Q: What does BKS (force field) give for moganite (SiO2) (remark: doubtful)?
A: The volume per atom is 12.1 Å^3/atom.
When SiO2 (C2/c) is measured, the volume is 12.67 Å³/atom (298 K, diffraction).

Q: What does PBEsol give for AuAsSe (P21/m) (at 3 GPa)?
A: The volume per atom is 19.4 Å^3/atom.

Q: What does PET-OMAD-S (machine-learned potential) give for cubic inverse perovskite Ca3GeO ((001) in-plane biaxial strain of +3%)?
A: The strain energy is 14.96 meV per atom and the mean in-plane normal stress in the tension-positive convention is 3.684 GPa.

Task: estimate the mBEEF result for MgCu2-type LaAl2.
Answer: ΔE_f -0.55 eV per atom
Experiment gives it a formation enthalpy of -36 kcal/mol (298 K).